Calculated properties

1. B-tantalum(V) oxide, nitrogen atom occupying an oxygen lattice site (site 2 of 3), x_N = 5%: GGA-PBEsol unit-cell edge length a 12.92 Å, lattice parameter b 4.873 Å, length of lattice vector c 5.526 Å, doped-site bond distance d$_{avg}$, averaged over the 2 nearest neighbours 1.964 Å, volumetric strain based on volume per atom 0.702 %
2. trigonal SrAl$_2$Si$_2$ (space group P$\bar{3}$m1, #164), gallium atom occupying a silicon lattice site, 1/12 substitution: GGA-PBE substitutional energy 0.42 eV
3. orthorhombic RhIrO$_4$ (space group Cmmm, #65), neutral iridium vacancy, 24-site supercell: GGA-PBE mean density of states in a window of roughly ±0.4 eV centred on E$_F$ 0.667 states/eV per atom
4. M'-YTaO4 (space group P2/c), N substituting for O (3-fold site), 1 in 16: r²SCAN M$_{tot}$ per cell 1 μB, largest single-site spin moment (m$_{max}$) 0.532 μB
5. hexagonal ScZn$_2$Te$_3$H (space group P$\bar{6}$m2, #187), (11$\bar{2}$0) slab, 3.9 Å slab: GGA-PBEsol slab thickness between the outermost nuclei 2.867 Å, minimum atomic pair distance r$_{min}$ 2.002 Å
6. hexagonal ordered In$_{0.5}$Ga$_{0.5}$S (space group P6$_3$mc, #186), nanosheet, 3-layer: HSE06+D3(BJ) theoretical energy band gap 2.04 eV
7. orthorhombic IrSbS (space group Pmn2$_1$, #31): PET-MAD-S 1.6 (machine-learned potential) Hill-averaged shear modulus G$_H$ 78.84 GPa, Young's modulus (Voigt–Reuss–Hill average) 196.1 GPa, Poisson's ratio from the Hill-averaged bulk and shear moduli 0.243, v$_L$ (polycrystal) 4.865 km/s, aggregate shear-wave velocity V$_S$ 2.833 km/s, θ$_D$^el 347.6 K
8. monoclinic PtPdSi$_2$ (space group P2$_1$/m, #11), neutral silicon vacancy (site 1 of 2), 32-site supercell: GGA-PBE mean outward displacement of first-shell atoms from the defect site 0.010 Å, maximum host-atom displacement Δr$_{max}$ 0.084 Å
9. cubic Ca$_6$Ge$_2$SO (space group Fm$\bar{3}$m, #225): SevenNet-0 (machine-learned potential) (remark: doubtful: the cell and its end members may not have kept one structure) E$_{mix}$ (ref. Ca$_3$GeO and Ca$_3$GeS, both Pm$\bar{3}$m) 19.51 meV atom⁻¹
10. hexagonal ordered Mg$_{0.5}$Zn$_{0.5}$O (space group P$\bar{6}$m2, #187), neutral fluorine interstitial, vs. pure elements, 32 atoms/cell: GGA-PBEsol formation enthalpy -0.48 eV
11. monoclinic VMo$_3$Te$_4$S$_4$ (space group Pm, #6): r²SCAN+rVV10+SOC theoretical energy band gap 0.00 eV
12. tetragonal Al$_2$Cd (space group I4/mmm, #139), (100) slab, 10.6 Å slab: GGA-PBEsol work function 4.10 eV
13. tetragonal YVRu$_2$ (space group P4/mmm, #123), (110) slab, 8.7 Å slab: GGA-PBEsol γ$_{surf}$ 1.78 J/m²
14. orthorhombic CoPtGeSi (space group Pmc2$_1$, #26): MACE-MPA-0 (machine-learned potential) Hill-averaged shear modulus G$_H$ 75.58 GPa, Young's modulus (Voigt–Reuss–Hill average) 198.2 GPa, Poisson's ratio from the Hill-averaged bulk and shear moduli 0.311, v$_L$ (polycrystal) 5.153 km/s, aggregate shear-wave velocity V$_S$ 2.697 km/s, θ$_D$^el 371.2 K
15. orthorhombic TiNbB$_2$ (space group Amm2, #38), neutral boron vacancy (site 2 of 2), vs. pure elements, 28 atoms/cell: PET-MAD-S 1.6 (machine-learned potential) formation enthalpy 3.18 eV
16. TiPtPd2Si4 (space group Pm), neutral Si-on-Pt antisite, 32-atom cell: DFT-LDA mean density of states in a window of roughly ±0.4 eV centred on E$_F$ 0.418 states/eV per atom
17. CeCuBi (space group F-43m), (110) surface, 4.8 Å film: GGA-PBE (remark: doubtful) mean NN distance 2.872 Å, minimum atomic pair distance r$_{min}$ 2.866 Å
18. orthorhombic CuSn$_4$ (space group Ccce, #68), (110) slab, 11.4 Å slab: AM05 work function 4.01 eV
19. ferroelectric LN (space group R3c, #161): MACE-MPA-0 (machine-learned potential) V/N 11.2 Å3/atom [observed: volume 10.55 Å³/atom (diffraction)]
20. orthorhombic ordered PdGe$_{0.5}$Si$_{0.5}$ (space group Pmn2$_1$, #31), (100) slab, 7.0 Å slab: PET-OMat-S (machine-learned potential) γ$_{surf}$ 1.06 J/m²
21. monoclinic ordered In$_{0.8}$Ga$_{0.2}$As$_{0.8}$Sb$_{0.2}$ (space group Cm, #8): GGA-PBEsol unit-cell edge length a 7.471 Å, lattice parameter b 4.314 Å, length of lattice vector c 17.76 Å
22. trigonal LaBiS$_3$ (space group P3m1, #156), (11$\bar{2}$0) slab, 9.2 Å slab: LAK electron affinity (EA) 3.02 eV
23. tetragonal FeCo$_2$Ni (space group P4/mmm, #123), (110) slab, 6.9 Å slab: DFT-LDA (remark: doubtful: it includes the strain energy of another functional's geometry) γ$_{surf}$ 3.30 J/m²
24. orthorhombic ordered TaAs$_{0.5}$P$_{0.5}$ (space group Imm2, #44): revPBE theoretical energy band gap 0.00 eV